ordered NbSe$_{1.5}$Te$_{0.5}$ (No. 156)
functional: rev-vdW-DF2
remark: doubtful: the average over energy may be far from the value at the Fermi level itself, and can even change the other way
near-Fermi-level density of states (DOS, window half-width ≈ 0.4 eV): 0.728 states/eV per atom

Co$_2$B (No. 140)
functional: DFT (PBE)
near-Fermi-level density of states (DOS, window half-width ≈ 0.4 eV): 1.048 states/eV per atom
near-E$_F$ spin polarization: -51.16 %
largest local spin magnetic moment μ$_{spin}$: 1.047 μB
experiment: ordered moment = 0.81 μB (single crystal, for Co, magnetometry)

HfC (I4/mmm), neutral O interstitial, under -0.8% of biaxial strain in the (001) plane, 32-atom cell
functional: DFT (PBE)
near-Fermi-level density of states (DOS, window half-width ≈ 0.4 eV): 0.140 states/eV per atom

LiPtF$_6$ (No. 148), F$_{\mathrm{i}}^{×}$ defect, 32-site supercell
functional: LAK
near-Fermi-level density of states (DOS, window half-width ≈ 0.4 eV): 0.563 states/eV per atom

ordered Hf$_{0.5}$Zr$_{0.5}$MoSi (No. 26), Hf$_{\mathrm{Zr}}^{×}$ defect, 24-site supercell
functional: rev-vdW-DF2+U
near-Fermi-level density of states (DOS, window half-width ≈ 0.4 eV): 0.412 states/eV per atom

C15 CaAl$_2$, Va$_{\mathrm{Ca}}^{×}$ defect, 24-site supercell
functional: DFT (r2SCAN)
near-Fermi-level density of states (DOS, window half-width ≈ 0.4 eV): 0.507 states/eV per atom

ZrSSe (No. 187), Se$_{\mathrm{S}}^{×}$ defect, 24-site supercell
functional: PBE+D3(BJ)
near-Fermi-level density of states (DOS, window half-width ≈ 0.4 eV): 0.255 states/eV per atom

Nb3MoCN2 (I4mm), neutral antisite N on the C sublattice (NC), 35-site supercell
functional: DFT (r2SCAN)
near-Fermi-level density of states (DOS, window half-width ≈ 0.4 eV): 0.432 states/eV per atom

RuO2 (P42/mnm), neutral N interstitial, 24-atom cell
functional: DFT (PBEsol)
near-Fermi-level density of states (DOS, window half-width ≈ 0.4 eV): 0.555 states/eV per atom

Ti$_4$VCrC$_4$ (No. 2), B$_{\mathrm{C}}$ defect (next to 2 Cr, 3 Ti and 1 V), sublattice concentration 1/12
functional: DFT (r2SCAN)
near-Fermi-level density of states (DOS, window half-width ≈ 0.4 eV): 0.523 states/eV per atom

WMoN2 (P3m1), neutral N vacancy (next to 1 Mo and 3 W), 36-atom cell
functional: WC
near-Fermi-level density of states (DOS, window half-width ≈ 0.4 eV): 0.659 states/eV per atom

C49 TiSi2 (Cmcm)
functional: DFT (PBE)
near-Fermi-level density of states (DOS, window half-width ≈ 0.4 eV): 0.281 states/eV per atom

cubic Nb$_3$Sn
functional: DFT (PBEsol)
near-Fermi-level density of states (DOS, window half-width ≈ 0.4 eV): 1.181 states/eV per atom

LaTe$_3$, Va$_{\mathrm{La}}^{×}$ defect in a sheet, 32-site supercell
functional: DFT (PBE)
remark: doubtful
near-Fermi-level density of states (DOS, window half-width ≈ 0.4 eV): 0.457 states/eV per atom

rock-salt LaTe (Fm-3m)
functional: AM05
near-Fermi-level density of states (DOS, window half-width ≈ 0.4 eV): 0.678 states/eV per atom

ordered Ga$_{1.5}$Al$_{0.5}$NP (No. 156), Ge$_{\mathrm{N}}$ defect (next to 1 Al and 3 Ga), sublattice concentration 1/8
functional: PBE+D3(BJ)
near-Fermi-level density of states (DOS, window half-width ≈ 0.4 eV): 0.144 states/eV per atom

WGeSi (No. 107)
functional: DFT (PBEsol)
near-Fermi-level density of states (DOS, window half-width ≈ 0.4 eV): 0.209 states/eV per atom

2H-NbSe2 (P63/mmc), neutral Se interstitial, 24-atom cell
functional: r²SCAN+D3(BJ)
near-Fermi-level density of states (DOS, window half-width ≈ 0.4 eV): 0.459 states/eV per atom

PtGe$_2$ (No. 58), As$_{\mathrm{Ge}}$ defect, sublattice concentration 1/16
functional: DFT (PBE)
near-Fermi-level density of states (DOS, window half-width ≈ 0.4 eV): 0.344 states/eV per atom

RuMnO$_4$ (No. 65), Cl$_{\mathrm{O}}$ defect (next to 1 Mn and 2 Ru), 6.25% Cl-doped
functional: DFT (PBEsol)
remark: doubtful
near-Fermi-level density of states (DOS, window half-width ≈ 0.4 eV): 0.532 states/eV per atom
near-E$_F$ spin polarization: 2.65 %
total spin moment m$_s$ of the cell: 6.029 μB
largest local spin magnetic moment μ$_{spin}$: 2.506 μB

C49 HfGe$_2$, Va$_{\mathrm{Ge}}^{×}$ defect (8-fold site), 30-site supercell
functional: TPSS
near-Fermi-level density of states (DOS, window half-width ≈ 0.4 eV): 0.273 states/eV per atom

Mn3Fe3Si2 (P-6m2)
functional: revPBE
near-Fermi-level density of states (DOS, window half-width ≈ 0.4 eV): 1.012 states/eV per atom
near-E$_F$ spin polarization: -1.67 %
largest local spin magnetic moment μ$_{spin}$: 1.547 μB

SnC (No. 225)
functional: DFT (PBE)
remark: doubtful
near-Fermi-level density of states (DOS, window half-width ≈ 0.4 eV): 0.365 states/eV per atom

V$_5$S$_4$ (No. 87), Se$_{\mathrm{S}}$ defect, sublattice concentration 1/12
functional: DFT (PBEsol)
near-Fermi-level density of states (DOS, window half-width ≈ 0.4 eV): 0.623 states/eV per atom